{"compound": "In5Al3P8", "space_group": "R3m", "method": "HLE17", "hole effective mass m_h* harmonically averaged over directions [m_0]": 0.336}
{"compound": "CuSr2Zn", "space_group": "R3m", "method": "PET-OMat-S (machine-learned potential)", "second-order elastic constant C44 [GPa]": 11.34, "Hill-averaged Poisson ratio": 0.258, "isotropic aggregate V_P [km s⁻¹]": 2.971, "S-wave velocity of the polycrystalline material [km s⁻¹]": 1.698, "elastic Debye temperature θ_D [K]": 175.6}
{"compound": "strontium dibromide", "space_group": "Fm-3m", "system": "using the BaBr2 cell parameters", "method": "HSE06", "calculated electronic band gap [eV]": 4.95}
{"compound": "Hf2Se3Te3Ti", "space_group": "P3m1", "system": "uniaxially strained by +4.5% along [11-20]", "method": "r2SCAN+D3(BJ)", "DOS near E_F (about ±0.2 eV) [states/eV per atom]": 0.193, "elastic strain energy [meV per atom]": 14.09, "stress along the uniaxial loading direction (positive for tension) [GPa]": 3.754}
{"compound": "Pd2AgSn", "space_group": "P4/mmm", "method": "OFR2", "E_form [eV per atom]": -0.29}
{"compound": "2H-VSe2", "space_group": "P63/mmc", "method": "r2SCAN+D3(BJ)+SOC", "largest single-site spin moment (m_max) [μ_B]": 1.120, "largest absolute orbital contribution to an atom's magnetic moment [μ_B]": 0.008}
{"compound": "GeNiPd", "space_group": "P4/nmm", "system": "uniaxially strained by -1% along [001]", "method": "PBEsol", "ρλ along the c-axis [10⁻¹⁶ Ω m²]": 29.56, "elastic strain energy [meV per atom]": 0.895, "stress along the uniaxial loading direction (positive for tension) [GPa]": -2.219}
{"compound": "lutetium oxide bromide", "space_group": "P4/nmm", "method": "PBEsol", "E_form [eV per atom]": -2.98}
{"compound": "Li2TiF6", "space_group": "P-31m", "experiment": "Li2TiF6 (P42/mnm): volume = 10.64 Å³/atom (diffraction)", "method": "r2SCAN+D3(BJ)-ATM", "mean atomic volume [A^3/atom]": 9.9}
{"compound": "ordered Zr1.5Ti1.5Te2", "space_group": "Amm2", "system": "uniaxially strained by +2% along [100]", "method": "r2SCAN+D3(BJ)", "mean atomic volume [A^3/atom]": 23.9}
{"compound": "Sr2Mg2HfScPd4", "space_group": "C222", "method": "PET-OMat-S (machine-learned potential)", "remark": "without LO-TO splitting", "top zone-centre optical mode [1/cm]": 278}
{"compound": "Ba3La4O9", "space_group": "R3", "method": "TASK", "calculated electronic band gap [eV]": 4.97}
{"compound": "Se4SnZr", "space_group": "I-4", "system": "using the SnGeSe4 cell parameters", "method": "HSE06", "calculated smallest direct gap [eV]": 2.208}
{"compound": "HgHfCl6", "space_group": "R-3", "method": "HSE06", "calculated electronic band gap [eV]": 3.37}
{"compound": "Cd2O4Pb", "space_group": "C2/m", "method": "MACE-MPA-0+D3(BJ) (machine-learned potential)", "remark": "without LO-TO splitting", "top zone-centre optical mode [1/cm]": 560}
{"compound": "YNiB2", "space_group": "Amm2", "method": "CHGNet 0.3.0 (machine-learned potential)", "mean atomic volume [A^3/atom]": 13.7}